First-principles data

Formula	Space group	System	Method	Result	measured
tetragonal BaMnFeP$_{2}$	I$\bar{4}$m2	-	GGA-PBEsol	lattice parameter along the a axis 3.790 Å; c 12.14 Å	-
orthorhombic NbCo$_{3}$	Pmmn	-	GGA-PBEsol	lattice parameter along the a axis 4.077 Å; b lattice parameter 5.104 Å; c 4.501 Å; ρ$_{calc}$ 9.563 g/cm3; average nearest-neighbor distance 2.480 Å; minimum atomic pair distance r$_{min}$ 2.454 Å	-
tetragonal MnFe$_{5}$Ni$_{4}$	P4mm	-	GGA-PBEsol	lattice parameter along the a axis 2.437 Å; c 18.11 Å; ρ$_{calc}$ 8.779 g/cm3; average nearest-neighbor distance 2.437 Å; minimum atomic pair distance r$_{min}$ 2.437 Å	-
tetragonal Ba$_{2}$Pt$_{5}$Si	I4mm	point defect Ga$_{\mathrm{Si}}$, substituted fraction x = 1/4	r²SCAN	lattice parameter along the a axis 5.879 Å; c 10.64 Å; ⟨d$_{NN}$⟩ (dopant site, 5-fold coordination) 2.496 Å; per-atom volume change ΔV/V$_{0}$ 0.972 %	-
cubic Ba$_{2}$CaMnO$_{6}$	Fm$\bar{3}$m	-	GGA-PBEsol	lattice parameter along the a axis 8.135 Å	-
Ga5AlP3As3	P3m1	Sn substituting for Ga (site 1 of 5), 1 in 15	r²SCAN	lattice parameter along the a axis 3.957 Å; c 19.40 Å; ⟨d$_{NN}$⟩ (dopant site, 4-fold coordination) 2.601 Å; per-atom volume change ΔV/V$_{0}$ 1.888 %	-
inverse Heusler Mn$_{2}$CoSb	-	-	GGA-PBEsol	lattice parameter along the a axis 5.899 Å; ρ$_{calc}$ 9.401 g/cm3; average nearest-neighbor distance 2.554 Å; minimum atomic pair distance r$_{min}$ 2.554 Å	a = 5.904 Å (polycrystal, powder XRD)
monoclinic ordered In$_{0.5}$Al$_{0.5}$P$_{0.75}$Sb$_{0.25}$	Cm	-	HSE	lattice parameter along the a axis 13.64 Å; b lattice parameter 4.113 Å; c 7.194 Å; ρ$_{calc}$ 4.166 g/cm3; average nearest-neighbor distance 2.462 Å; average bond length from P to its 4 closest atoms 2.478 Å	-
monoclinic ordered Si$_{1.5}$Ge$_{0.5}$C	Cm	-	r²SCAN	lattice parameter along the a axis 11.31 Å; b lattice parameter 3.270 Å; c 4.903 Å; ρ$_{calc}$ 3.665 g/cm3; average nearest-neighbor distance 1.839 Å; angle β between the conventional lattice vectors a and c 115.3 degrees	-
rock-salt AlP	Fm-3m	-	r²SCAN	lattice parameter along the a axis 5.043 Å; ρ$_{calc}$ 3.001 g/cm3; average nearest-neighbor distance 2.522 Å; average bond length from P to its 6 closest atoms 2.522 Å	AlP (F-43m): density 2.42 g/cm³
cubic HfTaFe$_{4}$	F$\bar{4}$3m	-	r²SCAN	lattice parameter along the a axis 6.933 Å	-
tetragonal Ca$_{2}$IrInN	P4/mmm	point defect O$_{\mathrm{N}}$, substituted fraction x = 1/6	r²SCAN	lattice parameter along the a axis 5.089 Å; c 3.835 Å; ⟨d$_{NN}$⟩ (dopant site, 2-fold coordination) 2.076 Å; per-atom volume change ΔV/V$_{0}$ -0.201 %	-